fluorite-type H2La, -1.5% biaxial strain in the (001) plane, other dimensions held / r²SCAN / density of states within about 0.2 eV of the Fermi level 0.297 states/eV per atom / mean Fermi velocity 5.429 10⁵ m/s / Drude plasma energy (mean over directions) 4.053 eV / Drude plasma energy (in the basal plane) 4.081 eV / Drude plasma energy (along c) 3.994 eV / resistivity times mean free path, ρλ (mean over directions) 16.94 10⁻¹⁶ Ω m² [expt.: H2La (Fm-3m): plasma energy 3.88 eV (film, ellipsometry)]
LuTl3 (space group Pm-3m, No. 221), on the lattice of LuIn3 / LDA (remark: doubtful) / density of states within about 0.2 eV of the Fermi level 0.360 states/eV per atom / mean Fermi velocity 8.681 10⁵ m/s